trigonal Hf2VSe3Te3 (space group P3m1)
functional: DFT (PBE)
average DOS within approximately ±0.2 eV of the Fermi level: 0.439 states/eV per atom
spin polarisation of the electronic states near the Fermi level: 48.05 %
largest single-site spin moment (m_max): 1.337 μB

cubic ordered Ga0.25Al0.75N (space group P-43m), biaxially strained by +1.6% in the (001) plane, cell otherwise fixed
functional: HSE06@PBE
calculated Eg: 4.50 eV
measured: Ga0.25Al0.75N (alloy, P63mc): band gap = 5.2 eV (film, doped, 295 K, photoluminescence)

Pt2Mo-type VNi2
functional: MEAM (force field)
remark: doubtful: it relaxed to a cell whose proportions differ from the given one's by over 8%
V/N: 12.1 Å³ per atom
measured: volume = 11.57 Å³/atom (diffraction)

FeCo2 (space group R3m), +3% biaxial strain in the (10-10) plane
functional: DFT (PBEsol)
V/N: 11.4 Å³ per atom

W3AlMo2N6 (space group Cm), +1.5% shear strain between [001] and [010]
functional: DFT (PBE)
calculated Eg: 0.00 eV

Fe7Pd (space group Cmmm), +1% uniaxial strain along [100]
functional: DFT (LDA)
average DOS within approximately ±0.2 eV of the Fermi level: 0.949 states/eV per atom
spin polarisation of the electronic states near the Fermi level: 2.60 %
largest single-site spin moment (m_max): 2.703 μB

MgCdCl4, sheet, +4% uniaxial strain in its plane, at right angles to a shortest lattice vector, other dimensions held
functional: DFT (PBEsol)
average distance from each atom to its closest neighbor: 2.547 angstrom
separation of the outermost nuclei along the surface normal: 2.775 angstrom
minimum first-shell coordination distance d_min of Cl: 2.521 angstrom
first-shell Cl bond distance (max.): 2.679 angstrom

orthorhombic ordered In0.8Ga0.2Sb0.6As0.4 (space group Imm2)
functional: PET-MAD-S 1.6 (machine-learned potential)
arithmetic mean of the Voigt and Reuss shear moduli: 24.67 GPa
Hill Young's modulus EH: 63.22 GPa

ScB7P8 (space group Pmm2)
functional: r2SCAN+D3(BJ)
average DOS within approximately ±0.4 eV of the Fermi level: 0.115 states/eV per atom

hexagonal GaN (space group P-6m2)
functional: DFT (PBE)
ΔEf: 0.49 eV/atom
measured: GaN (P63mc): formation enthalpy = -37.7 kcal/mol (N2 equilibrium pressure)

rhombohedral GaBP2 (space group R3m)
functional: revTPSS
electron effective mass: 0.31 m_0

Cr2Fe2C (space group P4/mmm), +2% uniaxial strain along [001]
functional: LAK
remark: doubtful: the average over energy may be far from the value at the Fermi level itself, and can even change the other way
average DOS within approximately ±0.2 eV of the Fermi level: 0.841 states/eV per atom